compound & space group & system & experimental value & method & remark & average volume per atom [Å^3/atom] \\
\hline
NiAgIn$_3$ intermetallic & P3m1 & +1% isotropic strain within the (10-10) plane & - & PBE & - & 21.0 \\
PbSi$_2$N$_4$ & Pm & - & - & MACE-MPA-0 (machine-learned potential) & - & 12.3 \\
SnPtS2Se2 & P2/m & - & - & PBE+D3(BJ) & - & 21.5 \\
Zn$_6$B$_2$C$_3$O$_3$ & Pmm2 & at 9 GPa & - & PET-OMat-S (machine-learned potential) & doubtful: it relaxed to a cell whose proportions differ from the given one's by over 8% & 10.0 \\
ordered Hg$_{0.5}$Zn$_{0.5}$S & P2 & - & - & PET-OMAD-S (machine-learned potential) & - & 19.7 \\
ordered In$_{0.5}$Al$_{0.5}$N & P3m1 & under uniaxial strain of +2% in the [0001] direction & - & PET-OMat-S (machine-learned potential) & - & 13.4 \\
L10 NiPt & P4/mmm & - & - & PBEsol & - & 12.8 \\
lanthanum nickel phosphide (LaNi$_2$P$_2$) & I4/mmm & under uniaxial strain of +1% in the [110] direction & unstrained LaNi2P2 (I4/mmm): volume 15.47 Å³/atom (diffraction) & PBE & - & 15.6 \\
Ni$_3$Cu$_3$Sn$_2$ intermetallic & R3m & at 20 GPa & - & PET-OMat-S (machine-learned potential) & - & 12.2 \\
Hg$_2$AsI & R3m & - & - & LDA & - & 31.5 \\
Zn2SSe & P3m1 & +2% biaxial strain in the (0001) plane & - & Stillinger-Weber (force field) & - & 21.9 \\
tin antimonide (Sn$_3$Sb$_4$) & P6$_3$/m & - & - & LDA & - & 36.9 \\
Lu$_2$In$_3$Zn$_3$ intermetallic & Pmm2 & - & - & WC & - & 19.9 \\
sodium niobium oxide (NaNbO$_3$) & R3m & - & NaNbO3 (Pbcm): volume 11.88 Å³/atom (diffraction) & PET-MAD-S 1.6+D3(BJ) (machine-learned potential) & - & 12.3 \\
D022 VNi$_3$ & - & at 1.5 GPa & VNi3 (I4/mmm) at ambient pressure: volume 11.14 Å³/atom (diffraction) & MEAM (force field) & - & 11.9 \\
ordered Zr$_{0.5}$Ti$_{0.5}$S$_2$ & Pmmn & - & - & MACE-MPA-0 (machine-learned potential) & - & 24.4 \\
lithium tantalum niobium oxide (Li$_2$TaNbO$_6$) & R-3 & under uniaxial strain of +0.75% in the [1-100] direction & - & PBE & - & 10.9 \\
zirconium chromium silicide (ZrCr$_6$Si$_6$) & P6/mmm & - & - & PBE & - & 13.1 \\
ordered Hf$_{0.25}$Ti$_{0.75}$O$_2$ & C2/m & +3% isotropic strain within the (100) plane & - & MACE-MPA-0+D3(BJ) (machine-learned potential) & - & 11.2 \\
lithium yttrium telluride (LiYTe$_2$) & R3m & - & - & optB88-vdW & - & 36.7 \\
KCu$_2$BN$_2$ & I4/mmm & - & - & r2SCAN & - & 12.0 \\
B2 RuAl & Pm-3m & +2% biaxial strain in the (001) plane & unstrained RuAl (Pm-3m): volume 13.39 Å³/atom (diffraction) & MACE-MPA-0 (machine-learned potential) & - & 14.0 \\
rock salt CdTe & Fm-3m & - & CdTe (F-43m): volume 34.01 Å³/atom (diffraction) & PBEsol & doubtful & 26.8 \\
A15 Mo$_3$Ga & - & - & volume 15.05 Å³/atom (2 K, diffraction) & r2SCAN & - & 15.1 \\
zinc blende GaN & F-43m & under uniaxial strain of +1.6% in the [001] direction & unstrained GaN (P63mc): volume 11.52 Å³/atom (diffraction) & Tersoff (force field) & - & 11.4 \\
ordered Hf$_{0.5}$Zr$_{0.5}$N & P-6m2 & - & - & optB86b-vdW & - & 11.8 \\
magnesium tin nitride (MgSnN$_2$) & R3m & +2% isotropic strain within the (11-20) plane & - & PET-MAD-S 1.6 (machine-learned potential) & - & 14.5 \\
tin molybdenum oxide (SnMoO$_5$) & P2$_1$/m & -0.8% isotropic strain within the (001) plane & - & rev-vdW-DF2 & - & 12.6 \\
silver nickel antimonide (AgNi$_2$Sb) & R-3m & at 4.5 GPa & - & PET-OMat-S (machine-learned potential) & - & 14.8 \\
β-quartz GeO2 & P6222 & - & GeO2 (P42/mnm): volume 9.21 Å³/atom (diffraction) & optB88-vdW & - & 16.6 \\
NiCo2Sn2 & P3m1 & - & - & MACE-MPA-0 (machine-learned potential) & - & 15.6 \\
CdTiO2Se & P4/mmm & - & - & PBEsol & - & 15.4 \\